Crystal & Space group & System & Functional & Volume [Å³ per atom] & observed \\
\hline
Ag3Sn6As (silver tin arsenide) & #11 & - & r²SCAN & 29.2 & - \\
MnSi2Bi & #12 & - & r²SCAN+rVV10 & 17.6 & - \\
InBS3 & P21/c & - & r²SCAN+rVV10 & 20.6 & - \\
diindium triselenide (In2Se3) & #44 & non-spin-polarized & r²SCAN+rVV10 & 29.1 & In2Se3 (R-3m): volume = 27.85 Å³/atom (diffraction) \\
MgNiTi4N6 & P21/m & - & r²SCAN & 10.2 & - \\
MoBeSiO6 & #1 & - & r²SCAN & 12.7 & - \\
La3SrSbSe4 & #129 & - & r²SCAN & 29.2 & - \\
CrBF5 & #15 & - & r²SCAN+U & 13.7 & - \\
α-P3N5 & C2/c & - & r²SCAN & 12.3 & P3N5 (Imm2): volume = 9.25 Å³/atom (diffraction) \\
Mg2NbN3 & C2/c & - & r²SCAN & 12.3 & - \\
Hf-Au-In compound HfAuIn & #216 & - & r²SCAN & 22.1 & - \\
CuAl2Sn2P5 (copper aluminum tin phosphide) & #5 & - & r²SCAN+rVV10 & 21.6 & - \\
La2Yb2Te5 (lanthanum ytterbium telluride) & #63 & - & r²SCAN+rVV10 & 34.2 & - \\
Fe3B2 & P4/mbm & - & r²SCAN & 8.8 & - \\
Ag2PbCdO4 (silver lead cadmium oxide) & #12 & - & r²SCAN & 15.9 & - \\
Ba3VO5 (barium vanadium oxide) & #140 & - & r²SCAN+U & 17.4 & - \\
Cs4HgCdAsP & R3m & - & r²SCAN & 41.9 & - \\
ScVGe (scandium vanadium germanide) & #189 & - & GGA-PBEsol & 16.8 & - \\
Mg5P2Te2 & #115 & - & r²SCAN+rVV10 & 26.7 & - \\
Hf3ZnC2 (hafnium zinc carbide) & #194 & - & r²SCAN & 15.1 & - \\
Y3Ni2Al3O12 (yttrium nickel aluminum oxide) & #148 & - & r²SCAN & 11.0 & - \\
Ba6Ni3O10 (barium nickel oxide) & #71 & - & r²SCAN & 16.0 & - \\
BiInNbTe5 (bismuth indium niobium telluride) & #1 & - & r²SCAN+rVV10 & 33.2 & - \\
Nb2Rh2B3 (niobium rhodium boride) & #194 & - & r²SCAN & 11.5 & - \\